How well do first-principles methods describe PrCuSi (P63/mmc)?

Volume
- calculated, r2SCAN: 20.72 Å³/atom
- experiment: 20.35 Å³/atom (diffraction)